Computed values

| Compound | Space group | System | experiment | Method | Remark | Calculated band gap [eV] |
|---|---|---|---|---|---|---|
| Ga₂BN₃ | Imm2 | pressure: 7.5 GPa | - | DD-RSH-CAM | - | 4.86 |
| MgHfN₂ | P3m1 | - | - | B3PW91 | - | 3.89 |
| CdHgZn₂Te₄ | Cm | biaxially strained by +1% in the (001) plane, cell otherwise fixed | - | HSE06@PBE | - | 0.99 |
| Cs₂GeTe₂ | Ibam | - | - | r2SCAN | - | 1.56 |
| K₂MnFCl₄ | P4/mmm | - | - | r2SCAN | - | 0.00 |
| TiWS2Se2 | P-3m1 | +0.5% biaxial strain in the (0001) plane | - | GFN1-xTB (tight binding) | doubtful: it relaxed to a cell whose proportions differ from the given one's by over 8% | 0.00 |
| Se (selenium) | Cmme | pressure: 1.5 GPa | Se (P3121) at ambient pressure: band gap = 1.74 eV | optPBE-vdW | - | 0.30 |
| Cu₂HgGa₂S₅ | Cm | in the unit cell of Cu₂HgIn₂S₅ | - | HSE06 | - | 0.89 |
| β-lithium phosphate | Pmn2₁ | under uniaxial strain of -2% in the [100] direction | unstrained Li3PO4 (Pnma): optical gap = 8.37 eV (single crystal, 78 K, optical absorption edge at K = 100 cm-1) | evGW@r²SCAN | - | 10.24 |
| 3R-NbS2 | R3m | at 4 GPa | NbS2 (phase not stated) at ambient pressure: band gap = 0 eV (a metal, no gap) | LDA | - | 0.00 |
| C₁₆H₂₈CuN₂O₂ | C2/c | - | - | CAM-B3LYP | doubtful: the cells may be in different spin or electronic states, so their differences needn't come from the stated change | 5.89 |
| VRe₃Te₈ | R-3m | - | - | r²SCAN+rVV10 | - | 0.00 |
| Cd₂Hg₄S₅Se | P3m1 | - | - | r²SCANh | - | 0.65 |
| thortveitite-type scandium pyrogermanate | - | - | - | HSEsol | - | 6.16 |
| TaNb3Ni2Si4 | Cm | - | - | HSE06 | - | 0.00 |
| ZrCrIr₆ | P4/mmm | in the unit cell of VCrIr₆ | - | PBEsol | - | 0.00 |